{"formula": "low cristobalite (SiO2)", "case": "(001) face, 5.3 Å thick film", "observed": "SiO2 (amorphous): ionisation energy 9.4 eV", "xc": "DFT-LDA", "E_vac − E_VBM [eV]": 7.95}
{"formula": "Ga2AlP2As", "sg": "P3m1", "xc": "HSE06@PBE", "computed largest energy gap near the Fermi level [eV]": 1.906, "computed E_LUMO − E_HOMO [eV]": 1.906}
{"formula": "NbTaHfC3", "sg": "I4mm", "xc": "MACE-MPA-0 (machine-learned potential)", "isotropic shear modulus μ (Hill approximation) [GPa]": 212.7, "E_Hill [GPa]": 523.3, "elastic stiffness constant C11 [GPa]": 601.6, "elastic stiffness constant C12 [GPa]": 225.1, "elastic stiffness constant C13 [GPa]": 145.6, "elastic stiffness constant C33 [GPa]": 673.7}
{"formula": "MgGeO3", "sg": "R32", "observed": "MgGeO3 (Pbca): optical gap 5.68 eV (polycrystal, 295 K, diffuse reflectance)", "xc": "DFT-LDA", "computed largest energy gap near the Fermi level [eV]": 2.537, "computed E_LUMO − E_HOMO [eV]": 2.537}
{"formula": "GaAl2As2P", "sg": "Cm", "case": "(010) surface, 4.0 Å film", "xc": "MS2", "E_vac − E_VBM [eV]": 5.89}
{"formula": "Sc2YN3", "sg": "I4/mmm", "case": "(110) face, 6.9 Å thick film", "xc": "r2SCAN meta-GGA", "E_vac − E_VBM [eV]": 3.27}
{"formula": "HfTaAlC", "sg": "P-3m1", "case": "neutral Ta-on-Al antisite, 32-atom cell", "xc": "r2SCAN meta-GGA", "DOS near E_F (about ±0.4 eV) [states/eV per atom]": 0.369}
{"formula": "Cu2ThSi2", "sg": "P4/nmm", "case": "(100) face, 8.2 Å thick film", "xc": "DFT (PBEsol)", "vacuum work function [eV]": 4.12}
{"formula": "Ga4Sb3As", "sg": "P-43m", "xc": "RPBE", "DOS near E_F (about ±0.4 eV) [states/eV per atom]": 0.037}
{"formula": "Al3P2As", "sg": "Pmn2_1", "case": "(100) face, 5.9 Å thick film", "xc": "PET-OMAD-S (machine-learned potential)", "γ_surf [J m-2]": 0.98}
{"formula": "Hf5C2N3", "sg": "C2/m", "case": "O-for-N substitution (site 1 of 2), 1 in every 9 substituted", "xc": "r2SCAN meta-GGA", "remark": "doubtful: it includes the strain energy of another functional's geometry", "ΔE_sub [eV]": -1.30}
{"formula": "SC16 GaAs", "sg": "Pa-3", "case": "neutral Li interstitial, 32-atom cell, As-rich", "xc": "optB86b-vdW", "remark": "doubtful: it includes the strain energy of another functional's geometry", "formation energy E_f [eV]": 0.57}
{"formula": "Co", "sg": "Fm-3m", "case": "(111) surface, 8.1 Å film", "xc": "DFT (PBE)", "magnetic moment [μ_B/atom]": 1.67}
{"formula": "Au2La", "sg": "P6/mmm", "case": "(10-11) face, 13.5 Å thick film", "xc": "r2SCAN meta-GGA", "DOS near E_F (about ±0.2 eV) [states/eV per atom]": 0.791}
{"formula": "alpha-SnS", "sg": "Pnma", "case": "atomically thin sheet, 3-layer slab", "xc": "r2SCAN+rVV10", "cleavage energy [J m-2]": 0.51}
{"formula": "NbO2", "sg": "C2/m", "case": "(100) face, 12.2 Å thick film", "xc": "r2SCAN meta-GGA", "vacuum work function [eV]": 2.73}